Compound & Space group & System & Theory & Cell volume per atom [Å^3/atom] & expt. \\
\hline
ordered GaP$_{0.5}$Sb$_{0.5}$ & R3m & under biaxial strain of -1.2% in the (0001) plane & PBEsol & 23.7 & - \\
RbCsAg$_3$AuP$_2$ & Cm & - & HSE06 & 33.6 & - \\
LaF$_2$I & R$\bar{3}$m & - & rVV10 & 22.5 & - \\
Ba$_2$SrMgS$_4$ & P2/m & - & PBEsol & 26.7 & - \\
zinc blende ZnS & F$\bar{4}$3m & under biaxial strain of +1.6% in the (110) plane & r2SCAN & 20.0 & unstrained ZnS (F-43m): volume 19.09 Å³/atom (diffraction) \\
Sc$_2$Te & I4/mmm & under biaxial strain of +1.5% in the (001) plane & BEEF-vdW & 23.3 & - \\
HfAlSe & P4/nmm & - & r2SCAN & 19.3 & - \\
LiAuO$_2$ & Cmcm & - & r2SCAN & 12.6 & - \\
Ta$_2$PtAg$_3$ & R$\bar{3}$m & - & PBEsol & 16.8 & - \\
Ga$_2$BP$_3$ & P3m1 & ε_[0001] = +2.4%, uniaxial & PBEsol & 17.4 & - \\
BaSrSn & F$\bar{4}$3m & - & MS2 & 46.0 & - \\
Y2Co3Al & R-3m & - & MS-B86bl & 15.8 & - \\
In$_3$Al$_2$N$_4$Sb & Imm2 & - & PBEsol & 17.2 & - \\
In$_3$Ga$_3$Sb$_2$P$_4$ & Cm & - & r2SCAN & 25.5 & - \\
AuC$_2$N$_3$ & Cmcm & under biaxial strain of -2.4% in the (001) plane & r²SCAN+D3(BJ) & 13.1 & - \\
Sn$_4$Si$_3$C & P3m1 & under biaxial strain of +0.75% in the (0001) plane & GFN1-xTB (tight binding) & 23.5 & - \\